Simulation summary

r²SCAN+rVV10 gives Ga2GeTe (Pmn21) a D_calc of 5.37 g cm⁻³, a cohesion energy of 3.32 eV atom⁻¹ and a total density of states (TDOS) at EF of 0.031 per eV per atom.

r²SCAN, harmonic gives MoBe4C3 (P63/mmc) (element: Mo) a r2SCAN wavenumber of the lowest Γ-point optical phonon (negative when imaginary) of 127 1/cm, a r2SCAN frequency of the highest-lying Γ phonon before the LO-TO correction of 871 1/cm, a softest cell-doubling zone-boundary phonon in r2SCAN (imaginary frequencies given as negative) of 81 1/cm, a largest imaginary phonon frequency (r2SCAN, given as negative, 0 if none) of 0 1/cm, a highest phonon frequency calculated with r2SCAN of 939 1/cm and a first moment of the normalized r2SCAN phonon density of states of 585 1/cm.

r²SCAN+rVV10 predicts that BP (R3m) has a D_calc of 2.98 g cm⁻³, an energy relative to competing phases of 7 meV atom⁻¹ and a cohesion energy of 5.41 eV atom⁻¹. Measurements on BP (F-43m) find a density of 2.9 g/cm³ and a cohesive energy of 5.14 eV per atom (with the zero-point energy taken out).

DFT (PBEsol) predicts that Ga6ON5 (P3m1) (wavelength: 555, thickness: 200) has a minimum plasma energy over polarizations of 1.08 eV, a ratio of the two largest principal plasma energies (smaller/larger) of 1, a reflectance (555 nm) of 16 %, a plasmonic FOM (−Re ε/Im ε) at 555 nm of 0.00, a lightness L* of 46 and a CIELAB a* of 10.